DFT results

Q: What does PBE0@PBE give for bismuth disulfide (001) [C2/m, no. 12] (t_film = 22.0 Å)?
A: The calculated energy gap is 2.32 eV.
As measured, bulk BiS2 (C2/m) has an optical gap of 1.1 eV (at an unstated temperature, by UV-Vis-NIR spectroscopy).

Q: What does r²SCAN give for C substituting for N in rock-salt ZrN [Fm-3m] (25% C)?
A: The D(E) averaged from about 0.4 eV below to about 0.4 eV above EF is 0.279 states/eV per atom.

Q: What does r²SCAN give for Bi replacing Te (site 6 of 6) in CdHg5Te6 (cadmium mercury telluride) [P1, no. 1] (Bi doping level: 8.33%)?
A: The lattice parameter a is 4.608 Å, the lattice parameter b is 8.104 Å, the lattice constant c is 11.25 Å, the mean distance between the dopant and its 4 nearest neighbours is 2.945 Å and the relative change in volume per atom is -0.901 %.

Q: What does GGA-PBE give for PbSbAsO6 [P312, no. 149]?
A: The V/N is 14.2 A^3/atom.

Task: estimate the HSE06@PBE result for a two-dimensional crystal of ordered W0.5Mo0.5SeTe [Cm, no. 8] (2 monolayers).
Answer: calculated energy gap 1.52 eV

Task: estimate the GGA-PBE result for lanthanum niobate [I4_1/a, no. 88].
Answer: calculated energy gap 4.14 eV
Experiment gives LaNbO4 (monoclinic fergusonite, C2/c) a band gap of 4.35 eV (powder, UV-vis diffuse reflectance).

Q: What does PBE+D3(BJ) give for ZrTiSe4 [P2/m]?
A: The lattice parameter a is 5.930 Å, the lattice parameter b is 3.613 Å, the lattice constant c is 6.267 Å, the volumetric mass density is 5.627 g/cm³, the mean nearest-neighbor separation is 2.585 Å and the conventional unit-cell parameter β is 90.06 °.

Task: estimate the PBE+rVV10L result for a film with its surfaces parallel to the (100) planes of TaTiSi2 (tantalum titanium silicide) (~10 Å thick, indexed on the ordered crystal's axes, outermost Ti replaced by W) (remark: doubtful).
Answer: D(E) averaged from about 0.2 eV below to about 0.2 eV above EF 0.715 states/eV per atom